DFT results

r²SCAN gives K2PbO3 (space group P63/mcm) a ρ_calc of 5.70 g/cc, an energy relative to the most stable decomposition products of -60 meV per atom and a cohesive energy of 3.58 eV per atom.
Experiment gives CuS (Cmcm) a volume of 16.71 Å³/atom (8 K, diffraction). GGA-PBE gives CuS (space group P63/mmc) a cell volume per atom of 14.9 Å^3/atom.